Computed values

tetragonal CaCl2 [#141]
functional: HSE06
volume: 31.6 Å³ per atom
experimental value: CaCl2 (Pnnm): volume = 28.09 Å³/atom (diffraction)